formula	symmetry	system	method	result	measured
BaPt5	P6/mmm	-	DFT (PBE)	lattice constant a 5.607 Å; lattice constant c 4.351 Å	a = 5.505, c = 4.337 Å (CaCu5 type, X-ray powder diffraction)
L12 PbPt3	-	-	DFT (PBEsol)	lattice constant a 4.068 Å	a = 4.058 Å (L1_2)
Hf2CN	R-3m	-	r2SCAN meta-GGA	lattice constant a 3.239 Å; lattice constant c 31.68 Å; density 13.26 g/cm³; mean distance to the nearest neighbour 2.261 Å; shortest distance between two atoms 2.251 Å	-
K2AgAs	Cmcm	-	r2SCAN meta-GGA	lattice constant a 9.995 Å; lattice constant b 7.916 Å; lattice constant c 6.015 Å	-
ordered Ni3Ge0.5Si0.5	P4/mmm	-	DFT (PBE)	lattice constant a 3.543 Å; lattice constant c 7.086 Å	-
Ta2NbMo4	Fmm2	-	DFT (PBE)	lattice constant a 3.211 Å; lattice constant b 4.617 Å; lattice constant c 31.62 Å	-
L10 PdPt	P4/mmm	-	DFT (PBE)	lattice constant a 2.793 Å; lattice constant c 3.944 Å; density 16.27 g/cm³; mean distance to the nearest neighbour 2.791 Å; shortest distance between two atoms 2.791 Å	-
K3SbSe4	R3c	-	DFT (PBE)	lattice constant a 11.76 Å; lattice constant c 13.62 Å	a = 11.375, c = 13.596 Å (diffraction)
ordered PbHf0.5Ti0.5O3	R3m	point defect Ag_Pb (site 2 of 2), Ag doping level: 25%	DFT (PBEsol)	lattice constant a 5.617 Å; lattice constant c 13.95 Å; mean distance from the doped site to its 3 nearest neighbours 2.242 Å; change in volume per atom -2.962 %	-
rock-salt SnSe	Fm-3m	point defect Bi_Sn, Bi doping level: 12.5%	r2SCAN meta-GGA	lattice constant a 6.038 Å; mean distance from the doped site to its 6 nearest neighbours 3.023 Å; change in volume per atom 0.951 %	-
InSc2Y3N6	P2/m	-	r2SCAN meta-GGA	lattice constant a 5.811 Å; lattice constant b 3.362 Å; lattice constant c 8.209 Å	-
Ru3Nb	P4/mmm	(001) biaxial strain, ε_∥ = -1.6%	DFT (PBEsol)	lattice constant a 3.788 Å; lattice constant c 3.919 Å	-
ScGa2AlO6	Cm	-	DFT-LDA	lattice constant a 12.21 Å; lattice constant b 3.035 Å; lattice constant c 5.799 Å; density 4.886 g/cm³; mean distance to the nearest neighbour 1.852 Å; β of the conventional cell 103.5 °	-
double perovskite OsNaBa2O6	-	-	DFT (PBE)	lattice constant a 8.357 Å	a = 8.261 Å (90 K, time-of-flight neutron powder diffraction)
PbGe3	P-4m2	-	DFT (PBEsol)	lattice constant a 4.216 Å; lattice constant c 6.064 Å	-
ilmenite (FeTiO3)	-	point defect Co_Fe, substitution level 1/8	DFT (PBEsol)	lattice constant a 5.014 Å; lattice constant c 13.87 Å; mean distance from the doped site to its 6 nearest neighbours 2.072 Å; change in volume per atom -0.104 %	-
ordered AlP0.5As0.5	Cm	-	r2SCAN meta-GGA	lattice constant a 17.17 Å; lattice constant b 3.941 Å; lattice constant c 7.886 Å; β of the conventional cell 103.3 °	-
W2Cr5	C2/m	-	DFT (PBEsol)	lattice constant a 16.77 Å; lattice constant b 4.109 Å; lattice constant c 2.575 Å; density 11.81 g/cm³; mean distance to the nearest neighbour 2.488 Å; β of the conventional cell 95.79 °	-
AlGaNAs	P3m1	-	DFT (PBEsol)	lattice constant a 3.562 Å; lattice constant c 5.994 Å; density 4.679 g/cm³; mean distance to the nearest neighbour 2.059 Å; mean distance from Al to its nearest neighbour 1.881 Å	-
PbSiC2	P3m1	-	DFT (PBEsol)	lattice constant a 3.392 Å; lattice constant c 16.89 Å	-
ordered Sn0.2Si0.8C	Cm	-	DFT (PBEsol)	lattice constant a 5.502 Å; lattice constant b 3.177 Å; lattice constant c 13.21 Å; density 4.229 g/cm³; mean distance to the nearest neighbour 1.905 Å; mean distance from Sn to its 4 nearest neighbours 2.085 Å	-
hexagonal La2O3	-	point defect Ba_La, substitution level 1/12	DFT (PBE)	lattice constant a 3.969 Å; lattice constant c 6.217 Å; mean distance from the doped site to its 7 nearest neighbours 2.752 Å; change in volume per atom 2.190 %	-
ordered Cd0.5Hg0.5S0.5Se0.5	P3m1	-	DFT (PBE)	lattice constant a 4.318 Å; lattice constant c 7.043 Å; density 6.190 g/cm³; mean distance to the nearest neighbour 2.610 Å; shortest distance between two atoms 2.577 Å	-
AlB4Sb5	Cm	-	DFT (PBE)	lattice constant a 6.635 Å; lattice constant b 3.831 Å; lattice constant c 16.23 Å	-